Calculated properties

Within vdW-DF3-opt2, RbSrI3 (rubidium strontium iodide) [R3c] is found to have a formation energy of -1.63 eV/atom.
Within r²SCAN, YbPdAl2 [Cmcm] (no spin) is found to have a formation energy of -0.76 eV/atom.
Within r²SCAN, La2Co15Al2 [R-3m] is found to have a magnetic moment of 1.22 μB/atom.
Within r²SCAN+U, Li2NiTiO4 (lithium nickel titanium oxide) [I-4m2] is found to have a density of 4.38 g/cm³ and an energy above competing phases of 41 meV/atom.
Within GGA-PBE, half-Heusler NiSnTh is found to have a magnetic moment of 0.00 μB/atom.
CaEuO6Si2 [Fm-3m] was studied in r²SCAN, where its bulk modulus equals 213 GPa.
CsRb2Au2Br (cesium rubidium gold bromide) [Cmcm] was studied in r²SCAN+rVV10, where its formation energy equals -0.81 eV/atom.
schiavinatoite (BNbO4) was studied in GW (G0W0 from r²SCAN), where its calculated band gap equals 4.35 eV.
AgInP2Se6 [P-31c] was studied in r²SCAN, where its density equals 4.88 g/cm³, its energy above competing phases equals -21 meV/atom and its cohesive energy equals 3.04 eV/atom.
AsHO3 [Cm] was studied in r²SCAN, where its magnetic moment equals 0.00 μB/atom.
Within GGA-PBE, LaIrSi (lanthanum iridium silicide) [P4/nmm] (spin polarisation off) is found to have a volume of 21.9 Å³/atom. Experiment gives LaIrSi (P213) a volume of 21.47 Å³/atom (diffraction).
the Li-Ca-Bi compound Li7Ca4Bi5 [I-4] was studied in r²SCAN, where its density equals 4.55 g/cm³, its energy above competing phases equals 113 meV/atom and its cohesive energy equals 2.69 eV/atom.
the Gd-Mg compound GdMg7 [Im-3m] was studied in GGA-PBE, where its volume equals 24.6 Å³/atom.
Within r²SCAN, the Sr-Mg-Ir compound Sr2MgIr3 [P6_3/mmc] is found to have a formation energy of -0.29 eV/atom.
NaFeIr2O8 [P2/c] was studied in r²SCAN+U, where its largest atomic moment equals 3.89 μB, its magnetisation equals 0.00 T and its lead of parallel spins over the best other order equals -33 meV per magnetic atom.
AlBr5Sb2Te2 [P-1] was studied in r²SCAN+D4, where its lattice energy equals 220.3 kJ/mol.
Within r²SCAN, CuGaO5P [C2/m] is found to have a shear modulus of 41 GPa and a Young's modulus of 105 GPa.
Within r²SCAN+rVV10, BeGa2S4 (beryllium gallium sulfide) [I-4] is found to have a calculated band gap of 3.27 eV.
Within r²SCAN, the Ru-W-In compound Ru2WIn [Fm-3m] is found to have a density of 13.36 g/cm³, a cohesive energy of 5.65 eV/atom and a states at Fermi level of 0.794 per eV per atom.
Within r²SCAN, Ba2SrV2O8 (barium strontium vanadium oxide) [R3m] is found to have a magnetic moment of 0.00 μB/atom.
Cl3MoO [P4_2nm] was studied in GGA-PBE, where its density equals 2.51 g/cm³, its energy above competing phases equals -18 meV/atom and its cohesive energy equals 3.97 eV/atom. Measurements on Cl3MoO (monoclinic, P21/c) find a density of 3.151 g/cm³ (single crystal, X-ray density, X-ray diffraction).
Within r²SCAN, KCo2S3 (potassium cobalt sulfide) [Cmcm] is found to have a magnetic moment of 0.00 μB/atom.
K2NaBiF6 (potassium sodium bismuth fluoride) [Fm-3m] was studied in HSE, where its calculated least direct gap equals 6.34 eV.
Within r²SCAN, FeReO4 (iron rhenium oxide) [P-1] is found to have a largest atomic moment of 3.54 μB, a magnetisation of 0.00 T and a lead of parallel spins over the best other order of -173.1 meV per magnetic atom.